{"compound": "1T-TaSe2", "method": "PBE+D3(BJ)", "density of electronic states g(E) within roughly 0.2 eV on either side of the Fermi level [states/eV per atom]": 0.485, "mean Fermi velocity ⟨vF⟩ [10⁵ m/s]": 5.687, "orientationally averaged unscreened plasma frequency [eV]": 4.616, "intraband plasma energy for polarisation parallel to the basal plane [eV]": 5.234, "ħω_p,c [eV]": 3.023, "direction-averaged ρλ [10⁻¹⁶ Ω m²]": 14.10, "lab value": "TaSe2 (P63/mmc): plasma energy = 0.746 eV (single crystal, along c, polarised reflectivity), plasma energy = 0.746 eV (along c, from the spectral weight below 2,000 cm⁻¹, by infrared reflectivity, on a single crystal)"}
{"compound": "zinc oxide ZnO", "space_group": "F-43m, #216", "system": "-1.5% biaxial strain in the (111) plane", "method": "rigid-ion Morse (force field)", "remark": "without LO-TO splitting", "ω_max(Γ) [cm^-1]": 497, "lab value": "unstrained ZnO (P63mc): highest zone-centre phonon = 551.7 cm⁻¹ (single crystal, 10 K, inelastic neutron scattering)"}
{"compound": "WMo3Te8", "space_group": "Pmm2", "system": "-1.6% biaxial strain in the (010) plane", "method": "LDA", "hole effective mass mh* harmonically averaged over directions [m₀]": 0.681}
{"compound": "Na3LiMnO3", "space_group": "Cc", "method": "r2SCAN", "net magnetization [Bohr magnetons per atom]": 0.0}
{"compound": "In4GaAs2Sb3", "space_group": "Cm, #8", "method": "PET-OMat-S+D3(BJ) (machine-learned potential)", "Debye temperature from elastic wave velocities [K]": 212.0}
{"compound": "lead zirconium titanium oxide Pb2ZrTiO6", "space_group": "P4mm, #99", "method": "r2SCAN", "remark": "doubtful: it includes the strain energy of another functional's geometry", "enthalpy of formation [eV per atom]": -2.6}
{"compound": "rubidium potassium selenide RbKSe3", "space_group": "Cmc21, #36", "system": "on the lattice of RbKS3", "method": "HSE06@PBE", "computed lowest direct bandgap [eV]": 1.547}
{"compound": "titanium oxide TiO2", "space_group": "Fd-3m, #227", "system": "+1.5% biaxial strain in the (001) plane", "method": "PBE+U", "computed E_gap [eV]": 3.4, "lab value": "unstrained TiO2 (phase not stated): band gap = 3.2 eV (pure)"}
{"compound": "rhombohedral Al4C3", "method": "PBE0", "computed lowest direct bandgap [eV]": 3.642}
{"compound": "WMoC", "space_group": "R3m", "method": "PBEsol", "cell volume per atom [Å³/atom]": 12}
{"compound": "K2ReCl3Br3", "space_group": "R3m, #160", "system": "+4.5% shear strain between [0001] and [1-100]", "method": "HSE06@PBE", "computed E_gap [eV]": 2.6}
{"compound": "Mn2Mo", "space_group": "P63/mmc", "method": "PBE", "density of electronic states g(E) within roughly 0.4 eV on either side of the Fermi level [states/eV per atom]": 1.273}
{"compound": "InAlP2", "space_group": "P3m1", "method": "PET-OMat-S (machine-learned potential)", "cell volume per atom [Å³/atom]": 24}
{"compound": "Mn2STe", "space_group": "Pm, #6", "method": "PBEsol", "largest local spin magnetic moment μ_spin [μ_B]": 3.517}
{"compound": "zinc selenide ZnSe", "space_group": "P63mc, #186", "system": "on the lattice of ZnS", "method": "r2SCAN", "frequency of the lowest Γ-point optical mode (negative values denote imaginary frequencies) [cm^-1]": 34.92}
{"compound": "GaAl2P3", "space_group": "Imm2", "system": "on the lattice of GaAl2As3", "method": "PBEsol", "remark": "without LO-TO splitting", "ω_max(Γ) [cm^-1]": 376}
{"compound": "Ta3WSi4C8", "space_group": "I-4m2, #119", "method": "PET-OMAD-S (machine-learned potential)", "Voigt–Reuss–Hill shear modulus [GPa]": 70.50, "Hill-averaged Young's modulus [GPa]": 190.2, "elastic tensor component C11 [GPa]": 337.7, "elastic tensor component C12 [GPa]": 114.3, "elastic tensor component C13 [GPa]": 165.8, "elastic tensor component C33 [GPa]": 325.3}
{"compound": "cobalt nickel silicide Co2NiSi6", "space_group": "P-3m1, #164", "system": "+1.2% biaxial strain in the (11-20) plane", "method": "GFN1-xTB (tight binding)", "cell volume per atom [Å³/atom]": 14}
{"compound": "Heusler TiRu2Al", "space_group": "Fm-3m, #225", "method": "r2SCAN", "remark": "doubtful: it includes the strain energy of another functional's geometry", "enthalpy of formation [eV per atom]": -0.8}
{"compound": "CdGeSb2Se5", "space_group": "P3m1", "system": "+0.5% biaxial strain in the (0001) plane", "method": "rev-vdW-DF2", "remark": "doubtful: the gap is so narrow that the bands may be inverted", "hole effective mass mh* harmonically averaged over directions [m₀]": 0.350}
{"compound": "HfSiP2Br2", "space_group": "Pm, #6", "system": "at 0.5 GPa", "method": "r2SCAN+D3(BJ)", "unit-cell parameter a [Å]": 6.144, "unit-cell edge length b [Å]": 3.595, "lattice constant c [Å]": 6.871, "density [g/cc]": 4.688, "average nearest-neighbor distance [Å]": 2.361, "mean distance between the Br site and its first-shell neighbors [Å]": 2.634}
{"compound": "cobalt nickel silicide CoNiSi4", "space_group": "C2/m, #12", "system": "-1.2% uniaxial strain along [100]", "method": "PET-OMat-S (machine-learned potential)", "elastic strain energy [meV/atom]": 0.938, "longitudinal stress in uniaxial tension (+) or compression (−) [GPa]": -1.974}
{"compound": "LaTiNO2", "space_group": "I212121, #24", "method": "PBEsol", "cell volume per atom [Å³/atom]": 12}
{"compound": "cobalt boride Co2B", "space_group": "I4/mcm, #140", "system": "+2% biaxial strain in the (001) plane", "method": "LDA", "density of electronic states g(E) within roughly 0.2 eV on either side of the Fermi level [states/eV per atom]": 1.200, "spin polarisation near the Fermi level [%]": -45.17, "largest local spin magnetic moment μ_spin [μ_B]": 0.693, "elastic strain energy [meV/atom]": 10.58, "direction-averaged in-plane stress σip (positive for tension) [GPa]": 10.01, "lab value": "unstrained Co2B (tetragonal CuAl2-type, I4/mcm): ordered moment = 0.8 μB (for Co)"}